According to r²SCAN+U, FeCm3O6 (Cmc21) has a volume of 14.6 Å³/atom.
According to r²SCAN+rVV10, K3AsSe4 (Pnma) has a volume of 31.1 Å³/atom.
According to r²SCAN+U, K2TlFeF6 (P21/c) has a volume of 17.3 Å³/atom.
At the r²SCAN+rVV10 level, C12H8Ag2N8O6 (C2/c) shows a volume of 10.2 Å³/atom.
At the r²SCAN+rVV10 level, Tl6MoBr12 (P-1) shows a volume of 32.0 Å³/atom.
Experimentally, K0.5Li0.5NdMo2O8 (C2/c) has a volume of 13.83 Å³/atom (diffraction). According to r2SCAN, ordered K0.5Li0.5NdMo2O8 (C2/c) has a volume of 13.9 Å³/atom.
At the r²SCAN+U level, KBe2MoF8 (R-3) shows a volume of 12.9 Å³/atom.
At the r²SCAN+rVV10 level, NaAu2Sb2 (C2/m) shows a volume of 24.4 Å³/atom.
At the r2SCAN level, ScSi4B18C (C2/m) shows a volume of 9.6 Å³/atom.
At the r2SCAN level, Cu5AlSi (Cmcm) shows a volume of 12.4 Å³/atom.
According to r2SCAN, IrAsSe (Pbca) has a volume of 18.1 Å³/atom.
At the r2SCAN level, HfZrPd2Au2In2 (P-4m2) shows a volume of 18.4 Å³/atom.
According to r²SCAN+rVV10, CsP (P212121) has a volume of 34.0 Å³/atom.
According to r2SCAN, Ca3Pd2Au (Cmmm) has a volume of 22.2 Å³/atom.
According to r²SCAN+rVV10, Tl3Sc2PaTe6 (C2/m) has a volume of 32.5 Å³/atom.
According to r2SCAN, Ni5PdPt6 (Immm) has a volume of 13.5 Å³/atom.
Experiment gives Mg (P63/mmc) a volume of 23.24 Å³/atom (diffraction). At the r2SCAN level, hcp Mg (P63/mmc) shows a volume of 22.6 Å³/atom.
In experiments on B2O3 (P3121), the volume is 9.05 Å³/atom (diffraction). According to r²SCAN+rVV10, boron oxide (B2O3) (R-3c) has a volume of 9.7 Å³/atom.
At the r²SCAN+rVV10 level, CsKInCl3 (C2/m) shows a volume of 34.4 Å³/atom.
According to r2SCAN, Mg3Au4Ga4 (Immm) has a volume of 18.3 Å³/atom.
At the r2SCAN level, Zr4Ni2Al5 (P2/m) shows a volume of 17.7 Å³/atom.
At the r²SCAN+U+rVV10 level, Fe2TiCl8 (C2/m) shows a volume of 25.1 Å³/atom.
At the r²SCAN+rVV10 level, KIn5Se8 (C2/m) shows a volume of 27.0 Å³/atom.
According to r2SCAN, BaAm(PO4)2 (C2/c) has a volume of 12.9 Å³/atom.
According to r2SCAN, Ag2CuSiS4 (I-4) has a volume of 20.1 Å³/atom.
At the r2SCAN level, LiCmMo2O8 (I-4) shows a volume of 12.8 Å³/atom.
According to r2SCAN, La2CuZnAs2O2 (P-4m2) has a volume of 18.6 Å³/atom.
According to r2SCAN, Pt3Se4 (Fd-3m) has a volume of 20.8 Å³/atom.
According to r2SCAN, SrCuSn3 (I4mm) has a volume of 25.9 Å³/atom.
According to r2SCAN, BaBiF7 (P21/c) has a volume of 15.4 Å³/atom.
At the r2SCAN level, SrCuHg2F8 (P-1) shows a volume of 14.3 Å³/atom.
At the r2SCAN level, Rb2AcOsO6 (Fm-3m) shows a volume of 16.5 Å³/atom.